Computed values

crystal & symmetry & system & functional & remark & result & expt. \\
\hline
Al₃NiTi₂ & - & (101̄0) slab, ~9 Å thick, indexed on the ordered crystal's axes, outermost Al replaced by Cu & PBEsol & - & mean nearest-neighbour distance 2.538 Å; vertical height h between the lowest and highest atoms 7.215 Å; distance from a substituent to the closest unsubstituted atom of the slab 2.389 Å & - \\
Cu₄Ru₅NiIr₂ & Cm & - & PBEsol & - & theoretical energy band gap 0.00 eV & - \\
IrPTe & P21/c & - & r2SCAN & - & formation enthalpy -0.60 eV per atom & - \\
rutile (titanium(IV) oxide) & - & - & SevenNet-l3i5 (machine-learned potential) & - & GH 100.3 GPa; VRH-averaged elastic modulus E 260.7 GPa; C11 261.4 GPa; C12 177.3 GPa; C13 165.3 GPa; C33 456.1 GPa & shear modulus 111.5 GPa (polycrystal, 298 K, density 4250 kg/m3, read from graph), Young's modulus 283 GPa (rutile, ceramic), C11 273 GPa (rutile, single crystal, 293 K), C12 177 GPa, C13 147 GPa (single crystal, 300 K), C33 480 GPa \\
Sb₄AsTe₇ & P3̄m1 & - & r2SCAN & - & N(E) within ~0.4 eV of EF 0.368 states/eV per atom & - \\
AlSc₄YN₆ & Pm & V_N[0] (next to 6 Sc), periodic cell with 24 atoms & PBEsol & doubtful: it relaxed to a cell whose proportions differ from the given one's by over 8% & theoretical occupied-unoccupied gap 0.000 eV & - \\
ordered In₀.₇₅Ga₀.₂₅As & Cm & Pb_Ga (site 1 of 2), 1/6 substitution & r2SCAN & - & lattice parameter a 7.401 Å; b-axis lattice constant 4.273 Å; unit-cell edge length c 27.95 Å; doped-site bond distance d_avg, averaged over the 4 nearest neighbours 2.824 Å; change in cell volume per atom 1.659 % & - \\
Zr3CN2 & P-6m2 & Si substituting for C, 1 in 6 & OFR2 & doubtful: it includes the strain energy of another functional's geometry & energy of substitution 3.12 eV & - \\
NbNi2Te2Se & P-1 & - & r2SCAN & - & N(E) within ~0.4 eV of EF 0.555 states/eV per atom & - \\
Na₃Fr₂I₅ & C2/m & Ag_Na (6-fold site), 1/9 substitution & r2SCAN+D3(BJ) & doubtful: it includes the strain energy of another functional's geometry & energy of substitution 2.74 eV & - \\
Ga₂VO₄ & Imma & v_O[0] (next to 2 Ga and 2 V), periodic cell with 28 atoms & r2SCAN & - & N(E) within ~0.4 eV of EF 0.174 states/eV per atom; net magnetic moment of the simulation cell (spin only) 0.000 μ_B; largest on-site spin moment 2.216 μ_B & - \\
CuSrAs & P6̄m2 & - & PBEsol & - & C33 102.0 GPa; C44 33.58 GPa; νH 0.234; longitudinal sound speed in the polycrystalline material 4.604 km/s; isotropic aggregate VS 2.713 km/s; Debye temperature (elastic) 320.4 K & - \\
InAgTeSe & P2₁ & - & r2SCAN & - & theoretical energy band gap 0.16 eV & - \\
Ta₄SrLi₃O₁₂ & Im3̄ & - & r2SCAN & - & N(E) within ~0.4 eV of EF 0.139 states/eV per atom & - \\
TaTi₃N & Pm3̄m & C_N, 1/8 substitution & PBEsol & - & N(E) within ~0.4 eV of EF 0.676 states/eV per atom & - \\
GaAu(112̄0) slab & P6₃/mmc & t_film = 5.8 Å & r2SCAN & - & electron work function 4.39 eV & - \\
L10 FeNi(110) slab & P4/mmm & t_film = 3.5 Å & PBEsol & - & N(E) within ~0.2 eV of EF 1.044 states/eV per atom; spin polarization near the Fermi level -65.14 %; largest on-site spin moment 2.839 μ_B & - \\
Pt₄Ni₃Co & I4/mmm & - & PBEsol & - & crystal density 16.38 g/cm3; mean nearest-neighbour distance 2.609 Å; lattice parameter a 5.357 Å; unit-cell edge length c 7.176 Å; mean nearest-neighbour (NN) distance of cobalt for a coordination number of 12 2.632 Å; mean nearest-neighbour (NN) distance of nickel for a coordination number of 12 2.632 Å & - \\
In₃Zn₈La₃ & C2/m & - & HSE06 & - & N(E) within ~0.4 eV of EF 0.413 states/eV per atom & - \\
Al₂Cu₅ & R3̄m & - & r2SCAN & - & volume per atom 12.5 Å3/atom & - \\
RhPtNi2 & P4mm & (110) surface, 7.5 Å film & PBEsol & - & electron work function 5.30 eV & - \\
ZrGeO₄ (zirconium orthogermanate) & C2/c & Fe_Zr, 1/4 substitution & HSE06 & doubtful: it includes the strain energy of another functional's geometry & energy of substitution 9.86 eV & - \\
HfSe₃ (hafnium triselenide) & P2₁/m & Mg_Hf, 1/8 substitution & r2SCAN+rVV10 & doubtful & energy of substitution 3.40 eV & - \\
AgAlTe₂ (silver aluminum ditelluride) & Pmn2₁ & - & r2SCAN & - & volume per atom 31.1 Å3/atom & AgAlTe2 (I-42d): volume 29.31 Å³/atom (diffraction) \\